compound; space group; method; remark; result; expt.
Au4GaSb; P-1; r²SCAN; -; "interband ε2 (3 eV) 8.0; interband ε2 (5 eV) 5.0"; -
LaPd2SnAs; P4/nmm; r²SCAN; -; "nearest neighbours (Pd–As) 2.53 Å; nearest neighbours (Pd–Sn) 2.65 Å; nearest neighbours (La–As) 3.28 Å"; -
La2PdCuZn4; Amm2; r²SCAN; -; "quadrupole coupling size (Cu) 40.7 MHz; highest NQR line (Cu) 20.4 MHz"; -
Yb5Ru19P12; P-62m; r²SCAN; -; band centre from the Fermi level (filled shells, P 3p) -5.09 eV; -
Sr3Ga3Ge2TaO14; P321; r²SCAN; -; "bulk over shear modulus 2.16; longitudinal sound speed 5.52 km/s; transverse sound speed 2.95 km/s; mean sound speed 3.30 km/s; Debye temperature 411 K; minimum lattice thermal conductivity 1.1 W/(m K)"; -
Sr2LaNi4Ga2; C2/m; r²SCAN; -; "nearest neighbours (Ni–Ga) 2.42 Å; nearest neighbours (La–Ni) 2.87 Å; nearest neighbours (Sr–Ni) 3.04 Å"; -
Sc8FeCu2; C2/m; r²SCAN; -; volume 20.0 Å³ per atom; -
MgSb; Pbca; r2SCAN+rVV10; -; "energy above hull 44 meV/atom; cohesive energy 2.67 eV/atom; density 4.29 g/cm³; formation energy with spin-orbit coupling -0.366 eV/atom"; -
K4HfSe4; P4_2/nmc; r2SCAN+rVV10; -; "electrons per atom (filled shells, K 3p) 6.0; band centre from the valence band top (filled shells, K 3p) -13.16 eV; electrons per atom (filled shells, Hf 5d) 2.8; electrons per atom (filled shells, Se 4p) 5.0; band centre from the valence band top (filled shells, Se 4p) -1.09 eV"; -
Zn4MnSe4S; Imm2; r²SCAN; -; "electron mass (along a) 0.18 m_e; electron mass (along b) 0.21 m_e; electron mass (along c) 0.21 m_e"; -
Cs2HgF6; P6_3mc; r²SCAN; -; "mean Bader basin volume (Cs) 34.0 Å³; mean Bader basin volume (Hg) 13.8 Å³; mean Bader basin volume (F) 16.4 Å³"; -
CsK3H4; I4/mmm; r2SCAN+rVV10; -; "electron density of states mass 0.87 m_e; effective density of conduction states at 300 K 2e+19 per cm³; distance to the next conduction band 0.43 eV; hole mass 1.2 m_e; hole density of states mass 1.8 m_e; effective density of valence states at 300 K 5.9e+19 per cm³"; -
Nb2CoIr5; Amm2; r²SCAN; -; magnetic moment 0.00 μB per atom; -
KCa(NH2)3; P2_1/c; r²SCAN; -; volume 11.0 Å³ per atom; volume = 11.40 Å³/atom (diffraction)
CaAgZn2Al2; P-3m1; r²SCAN; -; "mean Bader charge (Ca) 1.38 e; mean Bader charge (Ag) -0.75 e; mean Bader charge (Zn) -1.11 e; mean Bader charge (Al) 0.79 e"; -
CuTaF6; R-3; r2SCAN shifted to the HSE06 gap; -; "refractive index at long wavelengths 1.79; electronic permittivity 3.22; refractive index at 589 nm 2.00; birefringence at long wavelengths 0.064; birefringence at 589 nm 0.101; Abbe number 2.9"; -
Nb4FeGe; P4/mcc; r²SCAN; -; volume 16.5 Å³ per atom; -
Cs6OTe2; Fm-3m; HSE06; -; "theoretical least direct gap 2.57 eV; theoretical band gap with spin-orbit coupling 2.33 eV; theoretical least direct gap with spin-orbit coupling 2.33 eV"; -
Rb2PbF6; P-3m1; r2SCAN shifted to the HSE06 gap; -; "refractive index at 589 nm (across c) 1.54; refractive index at 589 nm (along c) 1.52"; -
YScPdCu; F-43m; r²SCAN; -; "electrons per atom (filled shells, Cu 3d) 9.7; band centre from the Fermi level (filled shells, Cu 3d) -3.18 eV"; -
RbCeSe2; R-3m; HSE06; -; theoretical least direct gap 3.15 eV; -
Y4IrAg3; R-3m; r²SCAN; -; "mean Bader charge (Y) 1.62 e; mean Bader charge (Ir) -2.48 e; mean Bader charge (Ag) -1.33 e"; -
Ru2NbSi; P4/mmm; r²SCAN; -; "interband ε2 (0.5 eV) 26; interband ε2 (0.75 eV) 15; interband ε2 (1 eV) 9.6; interband ε2 (1.25 eV) 22; interband ε2 (1.5 eV) 19; interband ε2 (2 eV) 24"; -
NbRhPdAu; I-4m2; r²SCAN; metallic, and in good metals electrons carry most of the heat; "bulk over shear modulus 2.76; longitudinal sound speed 5.02 km/s; transverse sound speed 2.48 km/s; mean sound speed 2.79 km/s; Debye temperature 332 K; minimum lattice thermal conductivity 0.89 W/(m K)"; -
Li6AuSn; R-3m; r²SCAN; -; "colour CIELAB (L*) 83; colour CIELAB (a*) -2; colour CIELAB (b*) 16; colour CIELAB (C*) 16"; -
C4H4BrKN2O3; P21/c; r2SCAN+rVV10; -; distance to the next valence band 0.00 eV; -
K2Mg2SbP; P4mm; HSE06; -; "theoretical least direct gap 1.90 eV; theoretical band gap with spin-orbit coupling 1.71 eV; theoretical least direct gap with spin-orbit coupling 1.74 eV"; -
SrCa2Te3; P-3m1; r2SCAN shifted to the HSE06 gap+SOC; -; "refractive index at 589 nm (across c) 2.56; refractive index at 589 nm (along c) 2.57"; -
AgZnFeF6; P-31c; r2SCAN+U; -; "mean Bader charge (Ag) 0.85 e; mean Bader charge (Zn) 1.52 e; mean Bader charge (Fe) 2.12 e; mean Bader charge (F) -0.75 e"; -
Cs3AsO4; Pnma; r²SCAN; -; electron effective mass 0.45 electron masses; -
BaZn4; I4/mmm; r²SCAN; -; "width of hyperbolic range 0.00 eV; mean interband ε2 from 800 to 2500 nm 34"; -
C8H12FeN2O4S; Pmc2_1; r2SCAN+rVV10 shifted to the HSE06 gap; -; "onset of direct absorption at 1 per μm 5.45 eV; theoretical onset above band gap 1.53 eV; onset of direct absorption at 10 per μm 7.12 eV; direct absorption at 589 nm 0.00 per μm; efficiency of an ideal solar cell 0.5 μm thick by direct absorption 0.0 %"; -